Computed values

Task: estimate the PET-OMat-S+D3(BJ) (machine-learned potential) result for Li7TaAs4 in C2/c, monoclinic.
Answer: formation energy -0.70 eV/atom

Task: estimate the LDA result for AlSb (at p = 3 GPa).
Answer: theoretical band gap 1.09 eV
As measured, AlSb (F-43m) at ambient pressure has a band gap of 1.68 eV (27 K).

Q: What does PET-OMat-S (machine-learned potential) give for InGaSb2 in P3m1 (-1% biaxial strain in the (0001) plane)?
A: The energy relative to the unstrained cell is 1.833 meV/atom and the mean in-plane stress, positive in tension is -0.895 GPa.

Q: What does PBEsol give for Hf2ZrSnO8 in Pmm2, orthorhombic?
A: The formation energy is -3.11 eV/atom.

Q: What does PBEsol give for ThZnSe3 in Cmcm, orthorhombic?
A: The electron effective mass is 0.20 m_e.

Q: What does PBE give for V2B3 in Cmcm (+3% shear strain between [001] and [010])?
A: The density of states within about 0.2 eV of the Fermi level is 0.405 states/eV per atom, the energy relative to the unstrained cell is 5.853 meV/atom and the shear stress is 7.494 GPa.

Q: What does r²SCAN give for Pb2ZrTiO6 in Pmm2, orthorhombic (under biaxial strain of -0.5% in the (001) plane)?
A: The lowest optical phonon at the zone centre (negative if imaginary) is 44.13 cm⁻¹.

Q: What does optB88-vdW give for YAlGa2N4 in R3m, rhombohedral?
A: The theoretical smallest direct gap is 1.399 eV.

Task: estimate the LDA result for GaAl3B2N6 in P3m1 (at 4 GPa).
Answer: volume 8.8 Å³/atom

Task: estimate the PBE result for SrAl2SnO6 in P-3m1.
Answer: volume 12.4 Å³/atom

Q: What does PBEsol give for rock-salt PbSe in Fm-3m, cubic?
A: The lattice constant a is 6.103 Å, the density is 8.363 g/cm³ and the mean distance to the nearest neighbour is 3.051 Å.
In the lab, it shows a = 6.117 Å (cubic) and a density of 8.1 g/cm³ (clausthalite, 288 K).

Q: What does MACE-MPA-0 (machine-learned potential) give for RbLiTa2O6 in R3m, rhombohedral (remark: without LO-TO splitting)?
A: The highest zone-center phonon is 891 cm-1.

Task: estimate the GFN1-xTB (tight binding) result for W2TiMoSe8 in Pmm2 (at 1 GPa).
Answer: volume 18.6 Å³/atom

Task: estimate the PBEsol result for Hf3Ti2NbN6 in Amm2, orthorhombic.
Answer: lattice constant a 4.406 Å, lattice constant b 4.407 Å, lattice constant c 13.23 Å, density 10.45 g/cm³, mean distance to the nearest neighbour 2.146 Å and shortest distance from Ti to its first shell of neighbours 2.140 Å

Task: estimate the MACE-MPA-0 (machine-learned potential) result for InGaAlSb3 in P3m1, trigonal.
Answer: shear modulus (Hill average) 21.80 GPa, Young's modulus (Hill average) 56.40 GPa, elastic constant C11 79.88 GPa, elastic constant C12 30.16 GPa, elastic constant C13 25.69 GPa and elastic constant C33 87.63 GPa

Q: What does PBEsol give for BeSiN2 in P-6m2 (remark: doubtful: it includes the strain energy of another functional's geometry)?
A: The formation energy is -0.26 eV/atom.

Task: estimate the HSEsol result for MgCd3S4 in Amm2 (-4.5% uniaxial strain along [001]).
Answer: theoretical band gap 2.31 eV

Q: What does revPBE give for wurtzite CdTe in P63mc?
A: The electron effective mass is 0.06 m_e.
When CdTe (cubic, F-43m) is measured, the electron mass is 0.096 m_e.

Task: estimate the Stillinger-Weber (force field) result for ZnS in P63mc (started as P63mc (form 1)).
Answer: volume 19.7 Å³/atom
Experimentally, ZnS (10-layer polytype, P63mc) has a volume of 19.76 Å³/atom (diffraction).

Task: estimate the PBE result for BAl6PAs6 in Imm2, orthorhombic.
Answer: electron effective mass 0.24 m_e

Q: What does PET-OMAD-S (machine-learned potential) give for CsTlP2S6 in Imm2, orthorhombic (under biaxial strain of +2.4% in the (100) plane)?
A: The volume is 28.0 Å³/atom.

Q: What does WC give for chalcopyrite ZnSiP2?
A: The hole mass (harmonic mean over directions) is 0.262 m_e.
When it is measured, the hole mass is 0.4 m_e (300 K, Hall effect).

Task: estimate the revPBE result for Ba2LaRu3O9 in P-3m1, trigonal.
Answer: density of states within about 0.4 eV of the Fermi level 0.568 states/eV per atom, spin polarisation near the Fermi level -21.83 % and largest spin moment on one atom 0.967 μB

Q: What does PBE+U give for BaSrHf2O6 in I-42m, tetragonal?
A: The theoretical smallest direct gap is 3.933 eV.